First-principles data

HSE06 run on LiAgAl2Te4 [I-4] finished: calculated band gap = 2.72 eV
HSE06 run on Ga3AlN2As2 [Fmm2] finished: calculated band gap = 0.00 eV
r2SCAN run on RuWV4 [Cmmm], -2% biaxial strain in the (001) plane (remark: without LO-TO splitting) finished: highest phonon wavenumber at q = 0 (without LO–TO splitting) = 355 cm⁻¹
PBEsol run on In4BSb5 [Imm2], +1% biaxial strain in the (001) plane, other dimensions held finished: density of electronic states g(E) within roughly 0.2 eV on either side of the Fermi level = 0.063 states/eV per atom, E(ε) − E(0) = 1.965 meV atom⁻¹, average of the two in-plane principal stresses (tension taken as positive) = 1.017 GPa
PET-MAD-S 1.6 (machine-learned potential) run on phenacite-type Ge3N4 finished: atomic volume = 12.3 A^3/atom
HISS run on FePSe [Pmn21] (remark: doubtful: it relaxed to a cell whose proportions differ from the given one's by over 8%) finished: atomic volume = 15.4 A^3/atom
r²SCAN+rVV10 run on Au5Cu [P4/mmm] finished: atomic volume = 16.3 A^3/atom
HSE06 run on ordered Ba0.5Sr1.5CoPdN [Fmmm], +1% biaxial strain in the (010) plane, other dimensions held finished: calculated band gap = 0.00 eV
HSE06 run on Ti2CSi MAX phase, +1.5% biaxial strain in the (0001) plane finished: softest optical mode frequency at q = 0 (negative if unstable) = 121.1 cm⁻¹
PET-OMat-S (machine-learned potential) run on YLiTe2 [P4/mmm] finished: elastic stiffness constant C44 = 16.06 GPa, polycrystalline Poisson's ratio ν (Hill average) = 0.264, longitudinal sound velocity v_l (polycrystalline) = 3.864 km s⁻¹, v_t (polycrystal) = 2.189 km s⁻¹, Debye temperature Θ_D from the average sound velocity = 236.5 K
MACE-MPA-0 (machine-learned potential) run on Cu2CaSiS4 [I-42m] finished: elastic stiffness constant C11 = 103.7 GPa, elastic stiffness constant C12 = 63.84 GPa, elastic stiffness constant C13 = 52.48 GPa, elastic stiffness constant C33 = 54.19 GPa, elastic stiffness constant C44 = 26.67 GPa
TM run on AlB2-type ScB2 [P6/mmm] finished: atomic volume = 9.9 A^3/atom; vs observed: volume = 10.08 Å³/atom (diffraction)